Simulation summary

[DFT-HSE06] Mn₂FeGa [F4̄3m, no. 216] (remark: doubtful: it includes the strain energy of another functional's geometry): E_form = 0.3 eV per atom
[PBEsol+D3(BJ)] HgCu5 [P-62m]: average DOS within approximately ±0.2 eV of the Fermi level = 0.288 states/eV per atom
[MS-PBEl] WZnAl2 [I-4m2]: E_form = -0.1 eV per atom
[rSCAN] Pd₅Ag₂Te [I4mm, no. 107], +2.4% uniaxial strain along [001]: average DOS within approximately ±0.2 eV of the Fermi level = 0.430 states/eV per atom
[DFT (LDA)] K₂CdSiTe₄ [I4̄2m, no. 121], I-42m order with 33% unlike pairs (remark: doubtful: the gap is so narrow that the bands may be crossed or inverted): computed band gap E_g = 0.1 eV
[DFT-r2SCAN] NaAgMnTe₂ [Cm, no. 8], at 1.5 GPa: mean atomic volume = 26 Å3/atom
[PET-OMAD-S+D3(BJ) (machine-learned potential)] tetradymite-type Sb₂SeTe₂: mean atomic volume = 28 Å3/atom [measured: volume 30.32 Å³/atom (302 K, diffraction)]
[DFT-PBEsol] HgSnGePAs [Pm, no. 6]: E_form = 0.0 eV per atom
[r2SCANh] alpha-tin selenide [Pnma, no. 62], +3.38% shear strain between [010] and [001]: computed minimum direct band gap = 1.541 eV [measured: unstrained SnSe (orthorhombic layered Pmcn, Pnma): smallest direct gap 1.05 eV (300 K, polarised white-light reflection/transmission)]
[DFT-PBEsol] Mg2Be4Se3Te3 [P3m1]: θ_D from elastic constants = 287.0 K
[r2SCAN+rVV10] Ge4SiC5 [R3m], at 8 GPa: volumetric change = -9.167 %
[DFT-PBEsol] MnPbTeO₆ [P312, no. 149] (remark: not the ground state): E_form = -1.4 eV per atom
[DFT-PBEsol] ScLuZr6 [P-6m2]: average DOS within approximately ±0.2 eV of the Fermi level = 0.811 states/eV per atom
[PBE0] AgInSiSe₄ [I4̄, no. 82]: computed minimum direct band gap = 3.010 eV
[PET-OMat-S (machine-learned potential)] MgSn₄S₂Te₃ [I4/mmm, no. 139]: mean atomic volume = 29 Å3/atom
[DFT-PBEsol] Sc₃In₂N₅ [Immm, no. 71], +1.5% biaxial strain in the (100) plane (remark: doubtful): average ε_∞ = 10.10, isotropically averaged refractive index n(λ → ∞) = 3.179
[r2SCAN+D3(BJ)] C8O4Te2 [Pnnm], +3% biaxial strain in the (001) plane: mean atomic volume = 17 Å3/atom
[DFT (LDA)] CdHfO3 [R-3]: computed band gap E_g = 3.1 eV
[DFT (LDA)] NbNi7 [Fm-3m]: net spin moment = 0.0 μB/atom
[HSE06+D3(BJ)] C₁₈H₈B₂N₄O₄ [P1̄, no. 2], at 1 GPa: mean atomic volume = 11 Å3/atom [measured: C18H8B2N4O4 (P-1) at ambient pressure: volume 11.64 Å³/atom (173 K, diffraction)]
[SevenNet-l3i5 (machine-learned potential)] dicobalt arsenide [I4/mmm, no. 139]: θ_D from elastic constants = 330.5 K
[DFT-r2SCAN] Fe9Mo3Co2 [Amm2], at 5 GPa (remark: doubtful): a = 4.106 Å, unit cell dimension b = 4.105 Å, cell length c = 20.17 Å, theoretical density = 8.872 g/cc, mean distance to the closest neighbouring atom = 2.491 Å, distance from molybdenum to the closest atom in its first coordination shell = 2.499 Å
[DFT-HSE06] InGe2Te3 [Immm] (remark: doubtful: it includes the strain energy of another functional's geometry): E_form = -0.1 eV per atom
[mBJ] B₇NP₆ [I4̄m2, no. 119], +1.5% biaxial strain in the (001) plane: CBM effective mass = 0.40 m_e